Computed values

At the r²SCAN level, zircon-type PaSiO<sub>4</sub> shows a mass density of 6.88 g/cm³, a formation energy ΔE<sub>cp</sub> relative to the most competing phases of 21 meV/atom and an atomisation energy per atom of 7.10 eV/atom.

According to r²SCAN+U, CsCr<sub>2</sub>F<sub>6</sub> (C2/m) has a mass density of 4.02 g/cm³ and a formation energy ΔE<sub>cp</sub> relative to the most competing phases of -2 meV/atom.

At the r²SCAN+rVV10 level, PbPdBr<sub>6</sub> (R-3) shows a mass density of 5.46 g/cm³, a formation energy ΔE<sub>cp</sub> relative to the most competing phases of 40 meV/atom and an atomisation energy per atom of 2.60 eV/atom.

At the GGA-PBEsol level, NaEuBO<sub>3</sub> (C2/m) shows an E<sub>g</sub> (PBEsol, f bands excluded, Hubbard-I valence) of 3.6 eV.

At the GGA-PBE level, Ti3Fe3SiAs2 (P-62m) shows a largest site-resolved magnetic moment of 1.52 Bohr magnetons, a volume magnetization μ<sub>0M</sub> of 0.00 T, an absolute value of the spin polarization at E<sub>F</sub> of 0.0 % and an energy gain of the FM state over the most stable alternative spin configuration of -13 meV per magnetic atom.

At the r²SCANh level, BaPa2O6 (P63/mmc) shows a computed band gap E<sub>g</sub> of 4.60 eV.

According to r²SCAN+U, MgNiFeO4 (C2/m) (remark: the magnetic order is undecided) has a largest site-resolved magnetic moment of 3.98 Bohr magnetons, a volume magnetization μ<sub>0M</sub> of 0.79 T, an absolute value of the spin polarization at E<sub>F</sub> of 50 % and an energy gain of the FM state over the most stable alternative spin configuration of -0.8 meV per magnetic atom.

At the r²SCAN+rVV10 level, Cs2PbF6 (P63mc) shows a mass density of 5.46 g/cm³, a formation energy ΔE<sub>cp</sub> relative to the most competing phases of 18 meV/atom and an atomisation energy per atom of 3.80 eV/atom.

According to r²SCAN, S-phase MgCuAl<sub>2</sub> has an average volume per atom of 16.2 Å3/atom. As measured, it has a volume of 16.55 Å³/atom (diffraction).

According to r²SCAN+rVV10, Cd3SnAs2Te2 (Pmc21) has a K<sub>0</sub> of 34 GPa.

At the r²SCAN+rVV10 level, Rb<sub>3</sub>TaTe<sub>4</sub> (I-43m) shows a mass density of 4.73 g/cm³ and an atomisation energy per atom of 3.54 eV/atom.

At the r²SCAN level, LuZrIrZn (P4/nmm) shows a computed band gap E<sub>g</sub> of 0.00 eV.